Simulation summary

* Si2ON2 (Cmc21), H on N's site, with the pure elements as reservoirs: rev-vdW-DF2 with HSE06 band edges (remark: not checked against measurements) formation energy with Fermi level in mid gap 4.66 eV, most stable charge with Fermi level in mid gap 0.00 e
* gas-phase reaction HfF4(thf) → HfF4 + THF, thf: tetrahydrofuran: a collision-limit estimate on r2SCAN-D4//PBE0-D3(BJ) (remark: not checked against measurements) log10 of an upper bound on the high-pressure rate constant in s⁻¹ (200 °C) 6.8, log10 of an upper bound on the high-pressure rate constant in s⁻¹ (300 °C) 8.6, log10 of an upper bound on the high-pressure rate constant in s⁻¹ (400 °C) 9.9
* OH-terminated α-cristobalite SiO2(101) bearing 4.9 single Si–OH groups per square nanometer, C atom (in C8H21HfN2O2; bonded to 3 H and N; one of 2 alike) of the adsorbed product of the step O-Hf(NEtMe)3* + glycol → O-Hf(NEtMe)2(OCH2CH2OH)* + HNEtMe (earlier: Hf(NEtMe)4 binds at O-H and loses NEtMe as HNEtMe), adsorbate coverage of 0.61 per nm²: HSE06 ΔSCF on r2SCAN+rVV10 geometries (remark: its lab check passed, but had no case like this; the product may have lower forms) core-level C 1s binding energy (from the vacuum level of the adsorbate-free surface, calibrated to one measured line) 290.93 eV
* hexagonal WNiP (P-62m), structure optimized with r2SCAN: LAK + Boltzmann transport with a constant mean free path (remark: the same calculation in r2SCAN missed its lab check) ordinary weak-field Hall coefficient at 295 K (negative if electron-like) (field along a) -4.45 ×10⁻¹⁰ m³/C, ordinary weak-field Hall coefficient at 295 K (negative if electron-like) (field along c) -4.31 ×10⁻¹⁰ m³/C, ordinary weak-field Hall coefficient at 295 K (negative if electron-like) (averaged over directions) -4.41 ×10⁻¹⁰ m³/C
* (210)-oriented cubic NiAl surface (Pm-3m), outer planes as cut: Al/Ni/Al/Ni at depths of 0.0/0.6/1.3/1.9 Å: rev-vdW-DF2 (remark: not checked against measurements) work function 4.47 eV; vs measured: NiAl (Pm-3m): work function = 4.8 eV (single crystal, (110) face)
* a-Al2O3 with an OH site density of 7.2 sites/nm², RuO4 adsorbed, 1.11 nm² supercell: r2SCAN+rVV10 (remark: includes a surface proton's move; one patch of a glass that a learned potential made; the slab has a lower form) change in the cell's dipole moment on adsorption (positive if its positive end points outward) -0.10 e Å, zero-point correction to the adsorption energy 0.04 eV, harmonic entropy of adsorption (250 °C, 1 bar) -151 J/(mol K)
* unfunctionalized TiN(100), ordered monolayer of the thiol C11H24S (R-SH → RS* + ½ H2, R = undecyl), molecular coverage 3.2 nm⁻², 2 per periodic cell: BEEF-vdW on rev-vdW-DF2 geometries (remark: this kind of calculation missed its lab check; such changes were mostly too negative) change in work function on coating 0.84 eV
* unsupported 8-cation-layer Hf0.5Zr0.5O2 (100) slab cleaved from the antipolar Pbca phase, indices in the a, b, c = 10.0, 5.2, 5.1 Å setting, Hf/Zr alternating plane by plane, adsorbate-free: r2SCAN+rVV10 (remark: not checked against measurements) mean bond length in cation layer 1 (counted from the surface, mean of both faces) 2.080 Å, mean bond length in cation layer 2 (counted from the surface, mean of both faces) 2.137 Å, mean bond length in cation layer 3 (counted from the surface, mean of both faces) 2.144 Å, mean bond length in cation layer 4 (counted from the surface, mean of both faces) 2.141 Å
* bare platinum(111), MoO2Cl2 adsorbed on a full inhibitor layer of acetylacetone (enol) (bound by Hacac → C5H7O2* + ½ H2; 2.4 per nm²), less one molecule per cell,, 1.67 nm² supercell: optB88-vdW//r2SCAN+rVV10 (remark: not checked against measurements) molecular adsorption energy (negative if bound) -1.60 eV
* amorphous InGaZnO4, O atom (bonded to 1 In, 2 Ga and 1 Zn; 2.85 Å from the defect) at an O vacancy (charge 0; the missing O was bonded to 2 Ga and 1 Zn; nearest metals Ga at 1.4 Å, Ga at 1.5 Å, Zn at 2.8 Å, In at 2.9 Å and In at 3.4 Å): r2SCAN (remark: such values missed their lab check; a learned potential made the glass; includes a lasting rearrangement of the glass; the sign means little, as η is near 1) quadrupole coupling C_Q of ¹⁷O 2.96 MHz, field-gradient asymmetry η 0.94
* the reaction W(C2H5)F5* → W(C2H4)F5* + H* on W(110): harmonic transition-state theory on r2SCAN+rVV10//rev-vdW-DF2 (remark: the same calculation in rev-vdW-DF2 missed its lab check on barriers; a bond is so stretched that an adsorbate may be little more than its pieces; only an estimate, as no saddle converged; a reactant or product has no intact minimum) log10 of the backward rate constant in s⁻¹ (300 °C, per site at unit coverages) -0.3
* a 5-atom Pd cluster on Cu(100), lowest heaped or upright form: r2SCAN+rVV10 shortest Pd-Pd distance within the cluster 2.65 Å, shortest distance to a surface Cu atom 2.46 Å, net Bader charge on the cluster -0.86 e, net Hirshfeld spin moment on the cluster 0.0 μB, adhesion energy against the free cluster frozen in this shape (positive if bound) 10.69 eV